monoclinic C8H6Se2 in P21/c, monoclinic, pressurized to 3 GPa
functional: rVV10
atomic volume: 10 Å³/atom

cubic AgPdSn in F-43m, cubic
functional: PET-OMat-S (machine-learned potential)
remark: without LO-TO splitting
highest optical phonon frequency at Γ: 160 cm⁻¹

CaIn2S4 in I422
functional: HSE06
calculated smallest direct gap: 3.264 eV
expt.: CaIn2S4 (Fd-3m): optical gap = 2.03 eV (powder, direct, hydrothermal microspheres, UV-Vis DRS Tauc plot)

rhombohedral NbO12P6 in R-3, rhombohedral, +1.2% biaxial strain parallel to (0001)
functional: r²SCAN+D3(BJ)
lattice strain Δd/d0 of the (0001) planes: -0.052 %

trigonal Re2S3Te5Ti2 in P3m1, trigonal
functional: HSE12s+SOC
calculated VBM–CBM gap: 0.0 eV

tetragonal MnNi3Pt4 in I4/mmm, tetragonal
functional: TASK
remark: doubtful
magnetic moment per atom: 1.0 μB/atom

trigonal NiSe2 in P-3m1, trigonal
functional: PET-OMat-S (machine-learned potential)
remark: doubtful: it includes the strain energy of another functional's geometry
ΔEf: -0.3 eV atom⁻¹
expt.: NiSe2 (Pa-3): formation enthalpy = -109 kJ/mol (give or take 0.044, at 298 K)

rhombohedral Al5Nb in R32, rhombohedral
functional: TM
density of electronic states g(E) within roughly 0.2 eV on either side of the Fermi level: 0.245 states/eV per atom

Mn2FeCoP4 in I-4
functional: WC
magnetic moment per atom: 0.3 μB/atom

tetragonal BeCu2F4 in I-42m, tetragonal
functional: SCAN
me*: 0.69 m_e

trigonal C2In2NbZr3 in P3m1, trigonal
functional: PBEsol
density of electronic states g(E) within roughly 0.2 eV on either side of the Fermi level: 0.355 states/eV per atom
G_Hill: 85.30 GPa
polycrystalline Young's modulus (Hill): 211.2 GPa
stiffness matrix element C11: 242.8 GPa
stiffness matrix element C12: 62.12 GPa
stiffness matrix element C13: 91.67 GPa

monoclinic C2H12F6N6Ti in C2/m, monoclinic
functional: rVV10
atomic volume: 10 Å³/atom

rhombohedral Cl3Mn in R-3, rhombohedral
functional: rev-vdW-DF2+SOC
largest atomic spin magnetic moment: 3.671 Bohr magnetons
largest single-atom μ_orb (magnitude): 0.002 Bohr magnetons

tetragonal Bi2CaTl2 in I4/mmm, tetragonal
functional: HISS
atomic volume: 34 Å³/atom

21R-SiC in R3m, at 8 GPa
functional: r2SCAN
lattice parameter along the a axis: 3.044 Å
lattice parameter c: 52.27 Å
volumetric mass density: 3.333 g/cm3
mean NN distance: 1.864 Å
minimum first-shell distance around C: 1.863 Å
distance from carbon to the furthest atom in its first coordination sphere: 1.872 Å
expt.: SiC (21R, R3m) at ambient pressure: a = 3.073, c = 52.78 Å; SiC (phase not stated) at ambient pressure: density = 3.22 g/cm³ (whisker)

trigonal MgSe4Zn3 in P3m1, trigonal, cell parameters taken from MgZn3S4
functional: PBEsol
remark: without LO-TO splitting
highest optical phonon frequency at Γ: 395 cm⁻¹

Rb2ZnSnTe4 in I-42m, -1.5% uniaxial strain along [001]
functional: PBEsol+U
directionally averaged hole effective mass (harmonic mean): 0.673 m_e

rhombohedral Hf4Mo in R-3m, rhombohedral
functional: WC
density of electronic states g(E) within roughly 0.2 eV on either side of the Fermi level: 0.891 states/eV per atom
G_Hill: 51.14 GPa
polycrystalline Young's modulus (Hill): 136.1 GPa
stiffness matrix element C11: 203.5 GPa
stiffness matrix element C12: 99.06 GPa
stiffness matrix element C13: 90.31 GPa

monoclinic As3Hf8Ir4P in Cm, monoclinic
functional: PET-OMat-S (machine-learned potential)
atomic volume: 19 Å³/atom

tetragonal BeMn3Te4 in P-4m2, tetragonal
functional: r2SCAN
lattice parameter along the a axis: 4.313 Å
lattice parameter c: 12.57 Å
volumetric mass density: 4.857 g/cm3
mean NN distance: 2.644 Å
minimum first-shell distance around Mn: 2.710 Å
distance from manganese to the furthest atom in its first coordination sphere: 2.730 Å

hexagonal AsBiK4Na2 in P-6m2, hexagonal
functional: HSE06
calculated VBM–CBM gap: 0.4 eV

tetragonal Co4Ge3Hf in I4/mmm, tetragonal
functional: PET-OMat-S (machine-learned potential)
G_Hill: 45.81 GPa
polycrystalline Young's modulus (Hill): 125.7 GPa
stiffness matrix element C11: 212.2 GPa
stiffness matrix element C12: 115.6 GPa
stiffness matrix element C13: 150.3 GPa
stiffness matrix element C33: 234.1 GPa

triclinic F6MnTi in P-1, triclinic, under biaxial strain of -3% in the (010) plane, other dimensions fixed
functional: BLYP
remark: doubtful
me*: 3.18 m_e

monoclinic Br2Cl4KMgSb in C2, monoclinic
functional: SCAN+rVV10
remark: doubtful
directionally averaged hole effective mass (harmonic mean): 3.343 m_e